rev-vdW-DF2 run on Al6N5As (R32), 4.5 GPa finished: mean atomic volume = 12.8 A^3/atom
PBEsol run on ZrSi2O6 (C2) finished: calculated smallest valence-to-conduction band gap at the same k-point = 5.315 eV
PET-OMAD-S (machine-learned potential) run on WRu3O8 (C2/m), -4.5% biaxial strain parallel to (010), zero out-of-plane strain (remark: doubtful: the cells may differ in a second way, such as a distortion that only some of them made, so their differences needn't come from the stated change) finished: E(ε) − E(0) = 74.22 meV/atom, mean in-plane stress σ_∥ (positive = tensile) = -24.95 GPa
r2SCAN run on La3YO6 (Pm), -0.5% biaxial strain in the (001) plane finished: E(ε) − E(0) = 0.342 meV/atom, mean in-plane stress σ_∥ (positive = tensile) = -0.558 GPa
PBEsol run on W2CoB2 (Immm), 6 GPa finished: mean atomic volume = 9.9 A^3/atom [experimental value: W2CoB2 (Immm) at ambient pressure: volume = 10.26 Å³/atom (diffraction)]
GFN1-xTB (tight binding) run on Ge2SiC (R3m), at 12 GPa finished: mean atomic volume = 15.1 A^3/atom
r2SCAN run on ordered Sc0.5Ga0.5N (R-3m), same cell size and shape as ScInN2 finished: lowest optical-branch frequency at the BZ center (negative for an imaginary mode) = -48.27 cm⁻¹, one-third of the trace of the high-frequency dielectric tensor = 9.006, static refractive index n(0) averaged over directions = 3.001
SevenNet-l3i5 (machine-learned potential) run on FeCo2Pt (Cm) finished: mean atomic volume = 12.3 A^3/atom
PBEsol run on KNi2Se2 (I4/mmm) finished: mean atomic volume = 19.2 A^3/atom [experimental value: volume = 20.49 Å³/atom (diffraction)]
PW91 run on CoNi3Si8 (Cmmm) finished: average DOS within approximately ±0.4 eV of the Fermi level = 0.209 states/eV per atom
PBE run on In5GaAlN7 (R3m), +2.4% (0001) biaxial strain finished: mean atomic volume = 15.2 A^3/atom
PBEsol run on Rb4LiF5 (R-3m) finished: calculated smallest valence-to-conduction band gap at the same k-point = 5.672 eV
PBEsol run on ordered In0.25Ga0.5Al0.25Sb (Pmm2) finished: polycrystalline shear wave velocity = 2.269 km s⁻¹, Debye temperature from elastic constants = 241.6 K
PBEsol run on IrCo2Ga3 (P4/mmm), 6 GPa finished: mean atomic volume = 11.9 A^3/atom
PBEsol run on WRuO4 (Cmmm) finished: lattice constant a = 6.756 Å, length of lattice vector b = 6.829 Å, lattice parameter c = 2.781 Å, mass density = 9.031 g/cm3, ⟨d_NN⟩ = 1.956 Å, minimum distance from O to its nearest neighbors = 1.923 Å
PBE run on LiBr (P6_3/mmc) (remark: doubtful) finished: direction-averaged hole mass m_h (harmonic mean) = 1.556 mₑ
TASK run on GaAl2As3 (I-4m2), +2% uniaxial strain along [001], other dimensions held finished: calculated smallest valence-to-conduction band gap at the same k-point = 2.335 eV
PBEsol run on CdO (P6_3/mmc) finished: mean atomic volume = 13.2 A^3/atom [experimental value: CdO (Fm-3m): volume = 12.94 Å³/atom (diffraction)]
r2SCAN run on BiSb (P4/mmm), initial structure: Pm (remark: doubtful) finished: average v_F = 13.27 10⁵ m/s
PET-OMat-S (machine-learned potential) run on Pb3Sn3S5Se (Cm), -4.5% (001) biaxial strain finished: mean in-plane stress σ_∥ (positive = tensile) = -3.141 GPa
PBE run on CsSr2AsCl2 (P-6m2) finished: mean atomic volume = 35.3 A^3/atom
LDA run on ordered SrZr0.5Ti0.5O3 (Pmm2) finished: calculated smallest valence-to-conduction band gap at the same k-point = 2.837 eV
PBEsol run on HgTe (F-43m), at 4 GPa (remark: without LO-TO splitting) finished: maximum zone-center phonon frequency (no LO-TO splitting) = 132 cm⁻¹ [experimental value: HgTe (zinc blende, F-43m): highest zone-centre phonon = 116 cm⁻¹ (film, 1.5 K, resonant Raman scattering)]
HSE06 run on CuGaSn2O6 (R3) finished: calculated band gap = 0.00 eV
PBEsol run on MoFe (Cmme) finished: distance from Mo to its farthest first-shell neighbor = 3.103 Å
MACE-MPA-0+D3(BJ) (machine-learned potential) run on HfGe2SiO8 (Cmmm), [010] axis strained uniaxially by +1.2% finished: E(ε) − E(0) = 2.060 meV/atom, tension-positive uniaxial stress = 5.458 GPa
r2SCAN run on GeBi2Se2Te2, 2D form, in-plane uniaxial ε = +1%, ⊥ shortest lattice translation (remark: doubtful) finished: electron affinity = 4.50 eV
HSE06@PBE run on ferroelectric LiTaO3 (R3c), -1.5% biaxial strain in the (0001) plane finished: calculated smallest valence-to-conduction band gap at the same k-point = 5.716 eV [experimental value: unstrained LiTaO3 (R3c): smallest direct gap = 4.9 eV (298 K)]
PBEsol run on ordered Hf0.5Zr0.5O2 (P-4m2), +1.2% (001) biaxial strain finished: calculated band gap = 3.94 eV
PBE run on Co2InBi (P2_1), 4 GPa finished: mean atomic volume = 16.4 A^3/atom
Vashishta (force field) run on β-tridymite SiO2 finished: mean atomic volume = 17.1 A^3/atom [experimental value: volume = 15.23 Å³/atom (diffraction)]
SevenNet-0 (machine-learned potential) run on ordered W0.75Mo0.25Ge0.25Si1.75 (I4mm) finished: G_Hill = 57.77 GPa, Young's modulus (Voigt–Reuss–Hill average) = 158.2 GPa, elastic modulus C11 = 257.9 GPa, elastic modulus C12 = 143.1 GPa, elastic modulus C13 = 163.0 GPa, elastic modulus C33 = 407.3 GPa